Computed values

Q: What does r2SCAN+rVV10 give for Th2GeSiF16 (Pm)?
A: The calculated E$_{gap}$ is 6.78 eV.

Q: What does HSE give for TmScTeS2 (C2/m) (remark: 4f levels left out)?
A: The calculated E$_{gap}$ is 2.01 eV.

Q: What does HSE give for SrLa$_4$ON$_4$ (Immm, #71)?
A: The calculated E$_{gap}$ is 1.55 eV.

Task: estimate the HSE result for KInP$_2$S$_7$ (C2, #5).
Answer: calculated E$_{gap}$ 3.20 eV

Q: What does DD-r2SCANH with spin-orbit coupling give for RbBBrF$_3$ (C2/m, #12)?
A: The calculated E$_{gap}$ is 9.23 eV.

Task: estimate the HSEsol result for MgAl2Sb2Te (Imm2).
Answer: calculated E$_{gap}$ 2.10 eV

Q: What does r2SCANh give for LiBaIn$_3$N$_4$ (Cm, #8)?
A: The calculated E$_{gap}$ is 1.45 eV.

Task: estimate the HSE result for CsAuCl2 (R-3m).
Answer: calculated E$_{gap}$ 4.33 eV

Q: What does GGA-PBE give for NaMoF$_4$ (P2/c, #13)?
A: The calculated E$_{gap}$ is 1.22 eV.

Q: What does HSE give for BaZr(BO3)2 (R-3m)?
A: The calculated E$_{gap}$ is 5.68 eV.

When CsMgCl3 (P63/mmc) is measured, the band gap is 8.5 eV.
Task: estimate the HSE result for cubic perovskite CsMgCl3 (Pm-3m).
Answer: calculated E$_{gap}$ 5.61 eV

Task: estimate the DD-r2SCANH result for K$_2$MgC$_4$ (I$\bar{4}$2d, #122).
Answer: calculated E$_{gap}$ 7.05 eV